First-principles data

GeSi₃ [No. 42], [001] axis strained by -1.5%, remaining dimensions unchanged
functional: DFT-HSE06
computed smallest direct gap: 0.713 eV

Zn5SSe3Te [Imm2], +1.5% biaxial strain in the (001) plane
functional: DFT (LDA)
computed smallest direct gap: 1.148 eV

gallium niobate [No. 65], at 15 GPa
functional: DFT-PBEsol
computed smallest direct gap: 1.620 eV

GeBi₂Sb₂Te₇ [No. 156]
functional: HSEsol
remark: doubtful: the step to a band edge, which was taken from another method's bands, may not hold here
computed smallest direct gap: 0.487 eV

HfPtSe₄ [No. 11]
functional: DFT-HSE06
computed smallest direct gap: 1.174 eV

ZrSiC₂ [No. 160]
functional: rSCAN
computed smallest direct gap: 1.291 eV

HfSn₂S₅Se, 2D sheet
functional: DFT-PBEsol
computed smallest direct gap: 1.225 eV

Ba2TiSnO6 [P4/mmm]
functional: DFT (LDA)
computed smallest direct gap: 2.504 eV

HfZrTi₂O₈ [No. 25], [001] axis strained by +3.6%, remaining dimensions unchanged
functional: AM05
computed smallest direct gap: 2.181 eV

aluminum thiophosphate [No. 23], +1.6% equibiaxial strain in (001)
functional: DFT (LDA)
computed smallest direct gap: 2.213 eV

Ca2ZrSnO6 [P4/mmm], on the lattice of Sr2ZrSnO6
functional: HSE06@PBE
computed smallest direct gap: 4.685 eV

rock-salt strontium oxide [No. 225], at 5 GPa
functional: DFT-r2SCAN
computed smallest direct gap: 3.785 eV
measured: SrO (NaCl structure, Fm-3m) at ambient pressure: smallest direct gap = 5.79 eV (2 K, at X)

InGaAlN₃ [No. 44]
functional: HSE06@PBE
computed smallest direct gap: 2.345 eV

WMo₃S₆Se₂ [No. 6]
functional: DFT (LDA)
computed smallest direct gap: 1.381 eV

BaSrTi2O6 [Amm2]
functional: DFT-HSE06
computed smallest direct gap: 3.658 eV
measured: BaSrTi2O6 (alloy, Pm-3m): smallest direct gap = 3.96 eV (film, optical transmittance)

InGaAlP3 [P3m1], -2.25% uniaxial strain along [1-100], other dimensions held
functional: r2SCAN+rVV10
computed smallest direct gap: 1.383 eV

GaTe, sheet, +0.75% biaxial strain in its plane
functional: HSE06@PBE
computed smallest direct gap: 2.163 eV

Ca2HfSnO6 [Fm-3m], on the lattice of Sr2HfSnO6
functional: DFT-PBE
computed smallest direct gap: 3.309 eV

SiGe₃O₈ [No. 5]
functional: DFT-r2SCAN
computed smallest direct gap: 4.584 eV

HfPtS4 [P2/m], +0.75% biaxial strain in the (100) plane
functional: LAK
computed smallest direct gap: 1.367 eV

GeSc₂SeTe₃ [No. 44]
functional: DFT-r2SCAN
computed smallest direct gap: 0.591 eV

LaYAl2O6 [R32], +1.2% biaxial strain in the (0001) plane
functional: HSE06@PBE
computed smallest direct gap: 6.756 eV

scandium tantalate [No. 4], constrained to the YTaO₄ lattice
functional: DFT (LDA)
computed smallest direct gap: 3.253 eV

InAlO₃ [No. 74], -1% equibiaxial strain in (010)
functional: HSE06@PBE
computed smallest direct gap: 3.358 eV